DFT results

TaS$_2$, sheet, biaxial in-plane strain ε = -0.75%; GGA-PBEsol (remark: without LO-TO splitting); highest optical phonon frequency at Γ 396 cm⁻¹
Ga$_3$PBiSb [Cm]; MACE-MPA-0 (machine-learned potential) (remark: without LO-TO splitting); highest optical phonon frequency at Γ 328 cm⁻¹
Ta$_2$LiNaO$_6$ [R3]; SevenNet-l3i5 (machine-learned potential) (remark: without LO-TO splitting); highest optical phonon frequency at Γ 759 cm⁻¹
Ag3Bi [Pm-3m]; GGA-PBEsol (remark: without LO-TO splitting); highest optical phonon frequency at Γ 127 cm⁻¹
wurtzite ZnS [P6$_3$mc]; r²SCAN (remark: without LO-TO splitting); highest optical phonon frequency at Γ 343 cm⁻¹ [measured: ZnS (F-43m): highest zone-centre phonon = 276.9 cm⁻¹ (inelastic neutron scattering at room temperature)]
W2CoNi [Pmmm]; SevenNet-l3i5 (machine-learned potential) (remark: without LO-TO splitting); highest optical phonon frequency at Γ 244 cm⁻¹
In$_3$PAs$_2$ [Imm2]; GFN1-xTB (tight binding) (remark: without LO-TO splitting); highest optical phonon frequency at Γ 326 cm⁻¹
tetragonal AgI [P4/nmm], +1.5% (001) biaxial strain; PBE+D3(BJ) (remark: without LO-TO splitting); highest optical phonon frequency at Γ 120 cm⁻¹ [measured: AgI (P63mc): highest zone-centre phonon = 112 cm⁻¹ (nanostructure, Raman scattering)]
NiO, sheet, biaxial in-plane strain ε = -2%; GGA-PBE (remark: without LO-TO splitting); highest optical phonon frequency at Γ 541 cm⁻¹
TaVO$_4$ [P-4m2]; CHGNet 0.3.0 (machine-learned potential) (remark: without LO-TO splitting); highest optical phonon frequency at Γ 592 cm⁻¹
double perovskite WMgSr$_2$O$_6$ [I4/m]; GGA-PBE (remark: without LO-TO splitting); highest optical phonon frequency at Γ 812 cm⁻¹ [measured: highest zone-centre phonon = 857 cm⁻¹ (powder, Raman)]
WHfEuAgO$_6$ [F-43m]; SevenNet-0 (machine-learned potential) (remark: without LO-TO splitting); highest optical phonon frequency at Γ 800 cm⁻¹
BeGa2O4 [P21/m], +1.2% biaxial strain in the (001) plane; GFN1-xTB (tight binding) (remark: without LO-TO splitting); highest optical phonon frequency at Γ 672 cm⁻¹
AlScN$_2$ [P3m1]; PET-OMAD-S (machine-learned potential) (remark: without LO-TO splitting); highest optical phonon frequency at Γ 666 cm⁻¹
rock-salt LiH, under uniaxial strain of -1.5% in the [110] direction; r²SCAN (remark: without LO-TO splitting); highest optical phonon frequency at Γ 637 cm⁻¹ [measured: unstrained LiH (Fm-3m): highest zone-centre phonon = 592 cm⁻¹ (zone-centre TO phonon)]
Al4PAs2Sb [R3m], -0.5% uniaxial strain along [0001]; GGA-PBEsol (remark: without LO-TO splitting); highest optical phonon frequency at Γ 424 cm⁻¹
AlGa$_2$InO$_6$ [R3]; GGA-PBEsol (remark: without LO-TO splitting); highest optical phonon frequency at Γ 662 cm⁻¹
Pb3S2Se [I4/mmm]; LDA (remark: without LO-TO splitting); highest optical phonon frequency at Γ 190 cm⁻¹
TiSTe [P3m1]; rVV10 (remark: without LO-TO splitting); highest optical phonon frequency at Γ 330 cm⁻¹
Hf$_3$Pb$_3$N$_8$ [Imm2]; PET-OMAD-S (machine-learned potential) (remark: without LO-TO splitting); highest optical phonon frequency at Γ 735 cm⁻¹
B$_2$NP [R3m], +3% biaxial strain parallel to (0001), zero out-of-plane strain; GFN1-xTB (tight binding) (remark: without LO-TO splitting); highest optical phonon frequency at Γ 918 cm⁻¹
Co$_3$PtRu$_2$Ta$_2$ [C2/m]; MACE-MPA-0 (machine-learned potential) (remark: without LO-TO splitting); highest optical phonon frequency at Γ 239 cm⁻¹
RuHfN$_2$ [P3m1]; PET-OMat-S (machine-learned potential) (remark: without LO-TO splitting); highest optical phonon frequency at Γ 601 cm⁻¹
HCdOBr [P6$_3$mc]; GGA-PBE (remark: without LO-TO splitting); highest optical phonon frequency at Γ 3619 cm⁻¹